DFT results

MgAg2GeSSe3 (Cm) was studied in PBEsol, where its shear modulus (Hill average) equals 14.78 GPa, its Young's modulus (Hill average) equals 40.78 GPa, its Poisson's ratio (Hill average) equals 0.380, its longitudinal speed of sound in a polycrystal equals 3.918 km/s and its transverse speed of sound in a polycrystal equals 1.727 km/s.

Within r2SCAN+D3(BJ)-ATM+SOC, Ta3W6NbMo2 (Immm) is found to have a density of states within about 0.4 eV of the Fermi level of 0.462 states/eV per atom and an energy of mixing from TaW2Mo and TaW2Nb in the Immm structure of -5.959 meV/atom.

Within r2SCAN, AgAl7 (Fmmm) is found to have a volume of 16.2 Å³/atom.

Within PBEsol, ZrCu2In (Fm-3m) (at 8 GPa) (remark: without LO-TO splitting) is found to have a highest zone-center phonon of 214 cm-1.

Within PBEsol, Cs2TeBr4I2 (I4/mmm) is found to have a lowest optical phonon at the zone centre (negative if imaginary) of 14.46 cm⁻¹, a mean electronic relative permittivity of 4.803, a long-wavelength refractive index (mean over directions) of 2.192 and a birefringence (extraordinary less ordinary index) of 0.208.

Within GFN1-xTB (tight binding), SnSi6C7 (I-4m2) (remark: without LO-TO splitting) is found to have a highest zone-center phonon of 794 cm-1.

Ga5P3Sb2 (R3m) ((11-20) biaxial strain, ε∥ = +3%, ε⊥ = 0) was studied in PBEsol, where its calculated band gap equals 0.00 eV.

Within PBEsol, CaTl2I4 (C2/m) (-1.2% uniaxial strain along [010]) is found to have a static dielectric constant of 12.0.

MgCeSn (I4/mmm) ((100) biaxial strain, ε∥ = +3%, ε⊥ = 0) was studied in PBEsol, where its density of states within about 0.2 eV of the Fermi level equals 3.050 states/eV per atom, its spin polarisation near the Fermi level equals 79.71 %, its largest spin moment on one atom equals 0.824 μB, its energy relative to the unstrained cell equals 18.17 meV/atom and its mean in-plane stress, positive in tension equals 3.361 GPa. Measurements on unstrained MgCeSn (Pnma) find an ordered moment of 1.45 μB (for Ce, 2 K, neutron powder diffraction).

SrBa2PbTeSe3 (Pm) was studied in PBEsol, where its lowest optical phonon at the zone centre (negative if imaginary) equals 27.30 cm⁻¹, its mean electronic relative permittivity equals 7.179 and its long-wavelength refractive index (mean over directions) equals 2.679.

Within PBEsol, alpha-Ga2O3 (R-3c) (+4.5% uniaxial deformation along [1-100], cell otherwise fixed) is found to have an energy relative to the unstrained cell of 21.26 meV/atom and a uniaxial stress, positive in tension of 14.74 GPa.

PtAu2 (C2/m) (+1.2% [100] uniaxial strain) was studied in HSE06, where its calculated band gap equals 0.00 eV.